DFT results

[r2SCAN+rVV10] cubic PdRb2H6 (#225): density = 3.14 g/cm³, energy above competing phases = -24 meV/atom, cohesive energy = 2.52 eV/atom
[GGA-PBE] tetragonal Al8Rh4Sc (#139): density = 5.53 g/cm³, energy above competing phases = 50 meV/atom, cohesive energy = 4.97 eV/atom, states at Fermi level = 0.45 per eV per atom
[r²SCAN] orthorhombic MgCO3 (#62): volume = 9.6 Å³/atom; vs lab value: MgCO3 (R-3c): volume 9.29 Å³/atom (diffraction)
[GGA-PBE] hexagonal NaCsO (#186): density = 3.69 g/cm³, energy above competing phases = 93 meV/atom, cohesive energy = 2.64 eV/atom
[r²SCAN] Gd2YS4 (P4/mmm): largest atomic moment = 6.99 μB, magnetisation = 0.00 T, size of the spin polarisation at Fermi level = 0.0 %, lead of parallel spins over the best other order = -9 meV per magnetic atom
[GGA-PBE] cubic ReO3 (#221): energy of formation = -1.67 eV/atom; vs lab value: formation enthalpy -146 kcal/mol, or -1.58 eV/atom (large uncertainty, corrected for incomplete combustion, combustion calorimetry)
[GGA-PBE] β-WB (#63): bulk modulus = 342 GPa; vs lab value: WB (I41/amd): bulk modulus 381 GPa (powder, radial X-ray diffraction in a diamond anvil cell to 36 GPa)
[HSEsol] LiBiSe2 (R-3m): volume = 23.3 Å³/atom
[r²SCAN] tetragonal Al4IrRh2Ni (#123): energy of formation = -0.99 eV/atom
[r2SCAN+D4] rhombohedral NO2 (#160): density = 2.00 g/cm³; vs lab value: NO2 (solid, Im-3): density 1.979 g/cm³ (78 K)
[r²SCAN] rhombohedral Al(SeO3)Br·6H2O (#146): density = 2.40 g/cm³, energy above competing phases = 39 meV/atom, cohesive energy = 3.73 eV/atom
[r²SCAN] Yb7Pb3O2 (I4/mmm): net moment = 0.12 μB/atom
[r2SCAN+D4] BiF5 (I4/m): volume = 14.5 Å³/atom; vs lab value: volume 15.26 Å³/atom (diffraction)
[r2SCANh] hexagonal GaCa6N5 (#193): calculated band gap = 1.62 eV
[r2SCAN+U] VFeO4-II: energy of formation = -2.07 eV/atom; vs lab value: VFeO4 (P-1): formation enthalpy -277.72 kcal/mol (298 K)
[r2SCAN+rVV10] orthorhombic AuTlTe (#51): shear modulus = 8 GPa, Young's modulus = 21 GPa
[r²SCAN] tetragonal IrBaAsH (#129): volume = 20.2 Å³/atom
[r2SCAN+U] rhombohedral TaFeCa2O6 (#146): energy of formation = -3.00 eV/atom
[GGA-PBE] monoclinic Ta4USi3 (#12): volume = 16.9 Å³/atom
[HSE06] triclinic AlTeI7 (#2): calculated band gap = 2.19 eV
[r²SCAN] orthorhombic Fe2LuSiC (#63): density = 8.35 g/cm³, energy above competing phases = -24 meV/atom, cohesive energy = 5.64 eV/atom, states at Fermi level = 0.33 per eV per atom
[r2SCANh] TaOsZnAl (F-43m): calculated least direct gap = 1.03 eV, density = 12.99 g/cm³
[PBEsol+U+V] monoclinic VMn2O5 (#15), element: Mn: mean U by linear response = 7.38 eV, mean V to the ligands by linear response = 1.18 eV, d share of the valence-band top by PBEsol+U+V = 26 %
[r²SCAN] rhombohedral PdNa2P (#160): bulk modulus = 39 GPa